Simulation summary

AgMn2InTe4 in I-42m | LDA | average volume per atom: 30.3 Å3/atom
ScZn2 in P6/mmm, -1% biaxial strain in the (0001) plane | LDA | average volume per atom: 15.6 Å3/atom
L12 VPd$_3$ | optB88-vdW (remark: not the ground state) | average volume per atom: 14.7 Å3/atom; vs observed: VPd3 (I4/mmm): volume = 14.34 Å³/atom (diffraction)
La$_2$MgZnN in P4/mmm, at 3 GPa | rMS-RPBEl | average volume per atom: 21.9 Å3/atom
PdCoO$_2$ delafossite, -0.8% biaxial strain in the (10-10) plane | HSE06 | average volume per atom: 10.0 Å3/atom
Ti$_3$Zr$_3$Au$_2$ in R32 | PET-MAD-S 1.6 (machine-learned potential) | average volume per atom: 18.8 Å3/atom
Sr4Ir4TlCdSi2 in I4mm | r²SCAN+SOC | average volume per atom: 24.3 Å3/atom
InGa3Te3S in P3m1, +1% biaxial strain in the (0001) plane | rVV10 | average volume per atom: 31.1 Å3/atom